Calculated properties

[DFT-HSE06] tetragonal rutile SnO₂, strained +3% in shear between [001] and [110]: theoretical minimum vertical band gap = 2.787 eV [lab value: SnO2 (P42/mnm): band gap = 3.5 eV (n-type electrode)]
[DFT-HSE06] ordered Sc₀.₅In₀.₂₅Al₀.₂₅N (P2/m, No. 10): theoretical minimum vertical band gap = 2.712 eV
[DFT-HSE06] AgBF₄ (Cmcm, No. 63): theoretical minimum vertical band gap = 5.449 eV
[ωB97X] ordered Cd₀.₅Zn₀.₅S₀.₅Se₀.₅ (R3m, No. 160): theoretical minimum vertical band gap = 6.547 eV [lab value: Cd0.5Zn0.5S0.5Se0.5 (wurtzite, P63mc): band gap = 2.45 eV (film, 300 K, optical transmission)]
[DD-RSH-CAM] ordered BeMgSe₁.₅Te₀.₅ (R3m, No. 160), uniaxial strain ε = -1% along [11̄00]: theoretical minimum vertical band gap = 2.562 eV
[M06] RbLi2As (R-3m): theoretical minimum vertical band gap = 1.936 eV
[LAK] Ca₂GaIO₆ (R3, No. 146): theoretical minimum vertical band gap = 3.851 eV
[DFT-r2SCAN] ordered Na₀.₅Cs₀.₅LaTe₂ (P2/m, No. 10), same cell size and shape as NaLa₂TlTe₄: theoretical minimum vertical band gap = 1.795 eV
[HSE03] layered hexagonal MgMoN₂, +1.6% (112̄0) biaxial strain: theoretical minimum vertical band gap = 2.122 eV
[DFT (LDA)] In2GaAlP3As (Cm): theoretical minimum vertical band gap = 0.804 eV
[DD-RSH-CAM] Ga₂SiS (I4̄2d, No. 122), uniaxially strained by +2% along [100], zero transverse strain: theoretical minimum vertical band gap = 2.072 eV
[rSCAN] RbY₂InS₄ (P6̄m2, No. 187): theoretical minimum vertical band gap = 2.603 eV
[DFT-HSE06] BaPdS₂O₆ (C2/c, No. 15), same cell size and shape as BaPdSe₂O₆: theoretical minimum vertical band gap = 3.171 eV
[B3LYP] ordered InTe₀.₅S₀.₅ (Pmn2₁, No. 31): theoretical minimum vertical band gap = 2.261 eV
[SCAN0] SrGa₄O₇ (C2/c, No. 15), uniaxially strained by +1.5% along [010], zero transverse strain: theoretical minimum vertical band gap = 5.260 eV
[HSEsol] wurtsalt ZnZrN₂, +1.5% (0001) biaxial strain: theoretical minimum vertical band gap = 3.724 eV
[DD-r2SCANH+SOC] Ca₂LaTaO₆ (C2/m, No. 12): theoretical minimum vertical band gap = 6.156 eV
[HSE06+D3(BJ)] In2Ga2STe3 (P3m1), -3% biaxial strain in the (0001) plane: theoretical minimum vertical band gap = 1.437 eV, ΔE vs. the undeformed cell = 16.68 meV per atom, mean in-plane stress σ∥ (positive = tensile) = -3.137 GPa
[rev-vdW-DF2] KInTe2 (I-4m2): theoretical minimum vertical band gap = 0.725 eV
[PBE0] Na₂GeBr₂Cl₂ (Cmmm, No. 65): theoretical minimum vertical band gap = 4.570 eV
[DFT (LDA)] KHg2InSe4 (I222), +4.5% shear strain between [100] and [010]: theoretical minimum vertical band gap = 1.396 eV
[M08-SO] CdZnIn4O8 (R3m), +0.8% biaxial strain in the (0001) plane: theoretical minimum vertical band gap = 4.787 eV
[DFT-PBEsol] BaMg₃S₄ (P6₃/mmc, No. 194), same cell size and shape as BaMg₃Se₄: theoretical minimum vertical band gap = 1.922 eV
[HSE06+D3(BJ)] Zn₆Te₅S (Cm, No. 8), ε_biax = +2% in the (001) plane, all other strains zero: theoretical minimum vertical band gap = 1.260 eV, ΔE vs. the undeformed cell = 7.305 meV per atom, mean in-plane stress σ∥ (positive = tensile) = 2.221 GPa
[DFT-HSE06] CsNbOBrCl3 (P1), on the lattice of CsVOBrCl3: theoretical minimum vertical band gap = 3.416 eV
[MS0] FrBa₂F₅ (I4/mmm, No. 139): theoretical minimum vertical band gap = 6.472 eV
[DFT-HSE06] ordered In₀.₂₅Ga₀.₂₅Al₀.₅P (Amm2, No. 38), ε_biax = +1% in the (001) plane, all other strains zero: theoretical minimum vertical band gap = 2.169 eV
[DFT-HSE06] CsGeBr₃ (Pnma, No. 62): theoretical minimum vertical band gap = 3.569 eV
[DFT-HSE06] ordered AlP₀.₂₅As₀.₅Sb₀.₂₅ (I4̄, No. 82): theoretical minimum vertical band gap = 1.750 eV
[DFT-HSE06] SnSe2 (Pa-3) (remark: doubtful): theoretical minimum vertical band gap = 0.594 eV [lab value: SnSe2 (P-3m1): smallest direct gap = 1.62 eV (optical measurement)]
[DFT-r2SCAN] Ga3Al2AsSb4 (Imm2), +1.5% uniaxial strain along [010]: theoretical minimum vertical band gap = 0.570 eV
[DFT-HSE06] Ba₂LiAuO₄ (P4/mmm, No. 123): theoretical minimum vertical band gap = 2.653 eV, direction-averaged hole mass mh (harmonic mean) = 1.244 m_0, G_VRH = 32.94 GPa, Hill Young's modulus EH = 87.55 GPa, VRH Poisson's ratio = 0.329, polycrystalline P-wave velocity = 4.273 km s⁻¹